crystal & space group & system & method & calculated minimum direct band gap [eV] & measured \\
\hline
Pb₅S₄Se & I4/mmm, No. 139 & - & DFT-HSE06 & 0.771 & - \\
Zn₃Al₂S₅Se & R3, No. 146 & - & RS-DDH & 3.798 & - \\
cesium rubidium calcium chloride (CsRbCaCl₄) & I4mm, No. 107 & -1.2% (001) biaxial strain & DFT (LDA) & 5.123 & - \\
NiAs-type magnesium telluride & P6₃/mmc, No. 194 & +1.5% (11-20) biaxial strain & DFT-PBEsol & 1.883 & unstrained MgTe (F-43m): band gap = 3.5 eV (quoted in the Experimental column of Table 1) \\
chalcostibite copper antimony disulphide & Pnma, No. 62 & +3% strain along the [100] axis, no transverse cell relaxation & DFT-HSE06 & 1.568 & unstrained CuSbS2 (orthorhombic chalcostibite, Pnma): smallest direct gap = 1.41 eV (powder, UV-VIS-NIR diffuse reflectance) \\
calcium magnesium selenide (CaMg₂Se₃) & Immm, No. 71 & fixed CaMg₂S₃ cell & GW (G0W0 from r2SCAN) & 4.408 & - \\
InTe (indium(II) telluride) & R-3m, No. 166 & -2.4% equibiaxial strain in (0001), other strain components zero & rev-vdW-DF2 & 0.457 & unstrained InTe (I4/mcm): band gap = 0.22 eV (polycrystal, optical absorption) \\
Rb₂SnF₂Cl₄ & C2/m, No. 12 & fixed Rb₂GeF₂Cl₄ cell & DFT-HSE06 & 4.894 & - \\
AgCN (silver(I) cyanide) & R3m, No. 160 & - & GW (G0W0 from r2SCAN) & 6.213 & - \\
GaAlAsSb & R3m, No. 160 & -1% (0001) biaxial strain & DFT-HSE06 & 0.241 & - \\
MgCd3S3Se & P3m1 & at 3 GPa & DFT-HSE06 & 2.104 & - \\
scandium gallium zinc oxide (ScGaZnO₄) & R3m, No. 160 & - & HISS & 5.150 & - \\